With DFT (r2SCAN), we obtain for cubic AuAl15Sc16 (Fm-3m, No. 225) a lattice constant a of 13.50 Å.

Calculations on Li2HfVO4 (P4/mmm) with DFT (PBEsol) yield a lattice constant a of 4.243 Å and a lattice constant c of 4.062 Å.

With DFT (PBEsol), we obtain for tetrarooseveltite (bismuth arsenate) a lattice constant a of 5.106 Å, a lattice constant c of 11.66 Å, a density of 7.601 g/cm³, a mean distance to the nearest neighbour of 1.840 Å and a shortest distance between two atoms of 1.726 Å. Measurements on it find a = 5.08, c = 11.7 Å (tetragonal) and a density of 7.64 g/cm³ (tetrarooseveltite, scheelite type, from X-ray cell).

With DFT (PBE), we obtain for tetragonal ordered In0.5Ga0.5Se (P4/mmm, No. 123) a lattice constant a of 4.070 Å, a lattice constant c of 5.725 Å, a density of 5.998 g/cm³, a mean distance to the nearest neighbour of 2.862 Å and a shortest distance between two atoms of 2.862 Å.

With DFT (PBE), we obtain for N substituting for C (site 1 of 2) in Si6GeC5 (P31m) (1 in 15) a lattice constant a of 5.606 Å, a lattice constant c of 5.282 Å, a mean distance from the doped site to its 4 nearest neighbours of 1.921 Å and a change in volume per atom of -0.374 %.

With DFT (PBEsol), we obtain for the Zn_As defect in rhombohedral Au3AsS3 (R3c, No. 161) (1 in 4) a lattice constant a of 10.36 Å, a lattice constant c of 9.172 Å, a mean distance from the doped site to its 3 nearest neighbours of 2.315 Å and a change in volume per atom of -1.566 %.

With DFT (PBEsol), we obtain for orthorhombic TiZrHfN3 (Imm2, No. 44) a lattice constant a of 3.135 Å, a lattice constant b of 4.440 Å, a lattice constant c of 9.403 Å, a density of 9.125 g/cm³, a mean distance to the nearest neighbour of 2.188 Å and a shortest distance between two atoms of 2.177 Å.

With r2SCAN+rVV10, we obtain for trigonal ordered MoS0.25Se1.75 (P3m1, No. 156) a lattice constant a of 3.288 Å and a lattice constant c of 26.02 Å.

Calculations on face-centered cubic lithium with DFT (PBEsol) yield a lattice constant a of 4.335 Å, a density of 0.566 g/cm³, a mean distance to the nearest neighbour of 3.065 Å and a mean distance from Li to its 12 nearest neighbours of 3.065 Å. Measurements on it find a = 4.388 Å (γ, cF4, cold worked below 72 K) and a density of 0.5445 g/cm³ (ccp, 78 K).

Calculations on tetragonal ZnLi2OSe (P4/mmm, No. 123) with DFT (PBE) yield a lattice constant a of 3.977 Å and a lattice constant c of 4.069 Å.

With DFT (PBEsol), we obtain for CoNi2Si6 (P-3m1) a lattice constant a of 3.766 Å and a lattice constant c of 9.322 Å.

With DFT (PBEsol), we obtain for CsRbSnI6 (F-43m) a lattice constant a of 11.51 Å, a density of 4.784 g/cm³, a mean distance to the nearest neighbour of 3.136 Å and a mean distance from I to its nearest neighbour of 2.869 Å.

Calculations on W3MoSe8 (P-6m2) with rVV10 yield a lattice constant a of 3.353 Å and a lattice constant c of 26.34 Å.

Calculations on Te substituting for Se in Mg4P2Se (P4/mmm) (1 in 4) with DFT-LDA yield a lattice constant a of 5.308 Å, a lattice constant c of 5.234 Å, a mean distance from the doped site to its 6 nearest neighbours of 2.741 Å and a change in volume per atom of 2.349 %.

Calculations on the Br_S defect (site 2 of 2) in orthorhombic silver indium sulfide (1 in 16) with DFT (r2SCAN) yield a lattice constant a of 7.113 Å, a lattice constant b of 8.337 Å, a lattice constant c of 6.828 Å, a mean distance from the doped site to its 4 nearest neighbours of 2.900 Å and a change in volume per atom of 2.662 %.

Calculations on hexagonal CuSrSb (P63/mmc, No. 194) with DFT (r2SCAN) yield a lattice constant a of 4.513 Å and a lattice constant c of 8.897 Å. As measured, CuSrSb (P63/mmc) has a = 4.52, c = 8.81 Å (single crystal, single-crystal X-ray photographs).